DFT results

* monoclinic Ag2ZnSnSTe3 [Cm, No. 8]: GGA-PBEsol reflectance at 589 nm 29.23 %, refractive index at 589 nm 3.151, extinction coefficient at 589 nm 0.759, refractive index at 193 nm 1.451, extinction coefficient at 193 nm 2.080
* TiAlBr$_6$ [R$\bar{3}$, #148]: PET-OMat-S (machine-learned potential) lowest optical phonon at the zone centre (negative if imaginary) 63.07 cm⁻¹
* Nb$_2$Pd [Fmmm, #69]: HSE transverse speed of sound in a polycrystal 2.627 km/s, elastic Debye temperature 344.4 K
* ZrTe [Fm-3m]: PET-OMAD-S (machine-learned potential) volume 24.3 Å³/atom; vs measured: ZrTe (P-6m2): volume 23.68 Å³/atom (diffraction)
* In$_4$AlPSb$_4$ [R3m, #160]: PET-OMAD-S (machine-learned potential) bulk modulus 47 GPa
* Ta2Re2S3Te5 [P3m1]: r2SCAN+rVV10 (remark: doubtful) formation energy -0.31 eV/atom
* W3MoS8 [Imm2], -1% biaxial strain in the (010) plane: r2SCAN+D3(BJ) volume 17.7 Å³/atom
* NiAs-type BeSe, at 4 GPa: DFT-LDA mean electron effective mass 0.43 m_e
* ScHfZr$_2$N$_4$ [P2/m, #10]: DFT-LDA (remark: doubtful: it includes the strain energy of another functional's geometry) formation energy -2.25 eV/atom
* Sc$_3$CuO [P4/mbm, #127]: DFT-LDA formation energy -1.50 eV/atom
* KTaO3 [Pm-3m]: BLYP mean electron effective mass 0.41 m_e; vs measured: electron mass 0.8 m_e (perovskite, density-of-states, Seebeck coefficient)
* AgCa$_2$AlTe$_4$ [I$\bar{4}$2m, #121]: GGA-PBEsol formation energy -0.78 eV/atom
* Pd$_2$InSn [Pmmm, #47]: r²SCAN formation energy -0.31 eV/atom
* CuAlC4N4 [P-43m]: RS-DDH calculated smallest direct gap 6.096 eV
* Sr$_2$NiAg [P6$_3$/mmc, #194]: GGA-PBEsol elastic constant C33 29.31 GPa, elastic constant C44 5.82 GPa, Poisson's ratio (Hill average) 0.329, longitudinal speed of sound in a polycrystal 2.907 km/s, transverse speed of sound in a polycrystal 1.467 km/s, elastic Debye temperature 154.9 K
* NbRu$_2$Al [P4/mmm, #123], -1% biaxial strain in the (100) plane: r²SCAN volume 14.4 Å³/atom; vs measured: unstrained NbRu2Al (Fm-3m): volume 14.43 Å³/atom (diffraction)